Cd₂MgSeTe₂ in Imm2 was studied in r2SCAN-L, where its orientationally averaged effective hole mass (harmonic average) equals 0.321 m_0.

VMnAl₂ in F-43m (under uniaxial strain of -2% in the [110] direction) was studied in PET-OMat-S (machine-learned potential), where its E_strained − E_unstrained equals 2.244 meV/atom and its σ (uniaxial, tension positive) equals -2.707 GPa.

Within r2SCAN meta-GGA, HfMo₃N₄ in Pm-3m is found to have an average volume per atom of 10.5 Å^3/atom.

Within MACE-MPA-0 (machine-learned potential), LaLuScCu3 in I4/mmm (remark: without LO-TO splitting) is found to have a maximum zone-center phonon frequency (no LO-TO splitting) of 175 cm-1.

Within DFT (PBEsol), InGaBP₃ in Imm2 (remark: doubtful: the gap is so narrow that the bands may be inverted) is found to have an electron effective mass m* of 0.31 m_0.

Within PET-OMat-S (machine-learned potential), LiPd₂Cu₉ in P-3m1 is found to have a softest optical mode frequency at q = 0 (negative if unstable) of 84.45 cm-1.

Within PET-OMAD-S+D3(BJ) (machine-learned potential), YSc₂In₂N₅ in R-3m is found to have a softest optical mode frequency at q = 0 (negative if unstable) of 86.47 cm-1, an isotropic average of the lattice thermal conductivity tensor at room temperature of 10.62 W/(m K), a phonon thermal conductivity perpendicular to the c-axis at room temperature of 11.92 W/(m K), a c-axis lattice thermal conductivity at room temperature of 8.038 W/(m K) and an isotopically pure lattice thermal conductivity κ_pure at room temperature, averaged over x, y and z of 10.63 W/(m K).

WC-type NbN in P-6m2 (-1% biaxial strain in the (10-10) plane) was studied in DFT (PBEsol), where its near-Fermi-level density of states (DOS, window half-width ≈ 0.2 eV) equals 0.128 states/eV per atom, its isotropically averaged Drude plasma energy equals 1.790 eV, its ρ_0λ averaged over transport directions equals 52.81 10⁻¹⁶ Ω m², its E_strained − E_unstrained equals 5.000 meV/atom and its mean biaxial stress (tension positive) equals -7.645 GPa. Measurements on NbN (Fm-3m) find a plasma energy of 9.15 eV (film, Drude-Lorentz fit to a published dielectric function).

Within DFT (PBEsol), CdCu6Si in P-6m2 is found to have a theoretical band gap of 0.00 eV.

Within DFT (PBEsol), ordered Ga₀.₅Al₁.₅NSb in P3m1 is found to have a softest optical mode frequency at q = 0 (negative if unstable) of -34.54 cm-1.

Within PBEsol on HSE06 bands+SOC, ordered Mg₀.₅Cd₀.₅S in R3m ((0001) in-plane biaxial strain of +1.5%) (remark: doubtful) is found to have an orientation-averaged electron mobility at room temperature of 275.4 cm² V⁻¹ s⁻¹, a μ_n (∥ strain plane, avg., 300 K) of 285.2 cm² V⁻¹ s⁻¹, a cross-plane electron mobility (normal to the strained plane, 300 K) of 255.8 cm² V⁻¹ s⁻¹, an isotropically averaged hole mobility (T = 300 K) of 17.87 cm² V⁻¹ s⁻¹, a mean mobility of holes parallel to the strained plane at room temperature of 23.40 cm² V⁻¹ s⁻¹ and a 300 K hole mobility in the direction normal to the strained plane of 6.809 cm² V⁻¹ s⁻¹.

Cu3Au-type VPt₃ (under uniaxial strain of +1.5% in the [001] direction) was studied in PBEsol+DMFT, where its max. long-lived d moment (PM state) equals 1.371 Bohr magnetons, its instantaneous d-shell moment (maximum over sites) equals 2.219 Bohr magnetons and its effective mass enhancement equals 2.128.